DFT results

1. Sn3Pb3SeS5 (Cm), ε_biax = +0.75% in the (100) plane: MACE-MPA-0 (machine-learned potential) lowest optical-branch frequency at the BZ center (negative for an imaginary mode) 36.56 1/cm
2. Sc2InGa2N5 (C2/m): r2SCAN meta-GGA ρ_calc 6.318 g/cm^3, mean NN distance 2.155 angstrom, unit-cell edge length a 10.29 angstrom, b lattice parameter 3.151 angstrom, length of lattice vector c 7.690 angstrom, β (conventional cell) 119.2 °
3. Ga4NP2Sb (P3m1), under uniaxial strain of +2% in the [1-100] direction, other dimensions fixed: r2SCAN meta-GGA D(E) averaged from about 0.2 eV below to about 0.2 eV above EF 0.088 states/eV per atom, strain energy Es 2.588 meV per atom, σ (uniaxial, tension positive) 2.035 GPa
4. GaN, +3% biaxial strain parallel to (11-20), zero out-of-plane strain: r2SCAN meta-GGA static dielectric constant ε0 11 [experiment: unstrained GaN (P63mc): static permittivity 8.9 (300 K)]
5. Au2FeMn3C2 (Pm): r2SCAN meta-GGA total magnetic moment per atom 1.3 μB per atom
6. AlTiSe (P4/nmm): optPBE-vdW ΔHf -0.7 eV per atom
7. SnNi2MnSc2 (P-3m1): AM05 D(E) averaged from about 0.2 eV below to about 0.2 eV above EF 1.022 states/eV per atom, electron spin polarization in an energy window around EF -41.92 %, largest atomic spin magnetic moment 3.397 μB
8. Hf4CO (P2/m): MACE-MPA-0 (machine-learned potential) (remark: without LO-TO splitting) maximum zone-center phonon frequency (no LO-TO splitting) 454 1/cm
9. ZrGaZn2 (I4/mmm), on the lattice of ZrGaAl2: PET-OMAD-S (machine-learned potential) lowest optical-branch frequency at the BZ center (negative for an imaginary mode) -33.07 1/cm
10. Zn2CdCaSe4 (Pmm2): DFT-LDA theoretical VBM–CBM gap 1.0 eV
11. InZnCuBa (R3m), keeping the BaPtZnIn lattice: DFT (PBEsol) 300 K lattice-scattering resistivity in the basal plane 29.34 μΩ·cm, c-axis electron-phonon resistivity at room temperature 85.33 μΩ·cm, λe-ph 0.648, electron mean free path at room temperature 5.609 nm
12. In2Cu2MgS5 (Cm), ε_biax = +4.5% in the (010) plane: PET-OMAD-S+D3(BJ) (machine-learned potential) strain energy Es 29.33 meV per atom, direction-averaged in-plane stress σip (positive for tension) 5.036 GPa
13. Pd5Pt (P-6m2): PET-OMat-S (machine-learned potential) average volume per atom 15 Å³/atom
14. NaK2F3 (I4/mmm): DD-r2SCANH theoretical VBM–CBM gap 12.1 eV
15. NiFe2Mn2 (I4mm), -0.5% uniaxial deformation along [001]: SevenNet-0 (machine-learned potential) average volume per atom 11 Å³/atom
16. GaHg2Ag (R3m): DFT (PBEsol) average volume per atom 20 Å³/atom
17. AlCuMg (Imma), external pressure of 10 GPa: HSE06 hybrid DFT lowest optical-branch frequency at the BZ center (negative for an imaginary mode) 115.8 1/cm
18. Al2GaScN4 (P-42m): WC theoretical Eg^dir 3.276 eV
19. tolovkite (IrSbS): DFT (PBEsol) theoretical Eg^dir 1.516 eV
20. Ca4TeSe3 (R-3m), keeping the Sr4TeSe3 lattice: DFT (PBEsol) (remark: without LO-TO splitting) maximum zone-center phonon frequency (no LO-TO splitting) 210 1/cm
21. HfHgO3 (R-3c): vdW-DF2 electron effective mass 0.36 m0
22. BiInO2 (P63/mmc), ε_biax = -2.4% in the (11-20) plane: HSE06 hybrid DFT lowest optical-branch frequency at the BZ center (negative for an imaginary mode) 32.60 1/cm
23. IrTeCl (P3m1): r2SCAN+rVV10 electron effective mass 0.89 m0
24. Ta3Cd (Cmmm): PET-OMAD-S (machine-learned potential) bulk elastic modulus 150 GPa
25. TiV2Ru (F-43m), at 9 GPa: HISS (remark: without LO-TO splitting) maximum zone-center phonon frequency (no LO-TO splitting) 313 1/cm
26. HfCa6Se5S3 (Fmm2): r2SCAN+D3(BJ) ε∞ (isotropic average) 5.049, long-wavelength refractive index n∞ averaged over polarisation directions 2.247
27. SnInCu2Pd2 (I4mm), +1.6% biaxial strain parallel to (110), zero out-of-plane strain: r2SCAN meta-GGA mean NN distance 2.666 angstrom, shortest bond length from Pd to its first coordination sphere 2.625 angstrom, maximum first-shell Pd–neighbour separation r_max 2.899 angstrom
28. Zn3CdSe4 (P-4m2), +1.5% biaxial strain parallel to (110), zero out-of-plane strain: HSE06 hybrid DFT theoretical VBM–CBM gap 1.9 eV [experiment: Zn3CdSe4 (alloy, F-43m): band gap 2.46 eV (film, 15 K, photoluminescence)]
29. Sc2PN (P4/mmm), external pressure of 4.5 GPa: r2SCAN meta-GGA (remark: without LO-TO splitting) maximum zone-center phonon frequency (no LO-TO splitting) 470 1/cm
30. HfRhNiCu (Pmmm): PET-OMat-S (machine-learned potential) bulk elastic modulus 179 GPa
31. Pt4P3N5 (R3): MACE-MPA-0 (machine-learned potential) ΔHf 0.1 eV per atom
32. TaMoPd10 (C2/m): DFT (PBEsol) D(E) averaged from about 0.4 eV below to about 0.4 eV above EF 0.720 states/eV per atom, Voigt–Reuss–Hill shear modulus 90.61 GPa, Young's modulus E in the Hill approximation 238.9 GPa, Voigt-Reuss-Hill Poisson ratio ν_VRH 0.318, polycrystalline longitudinal sound velocity 5.193 km/s, vt (polycrystal) 2.680 km/s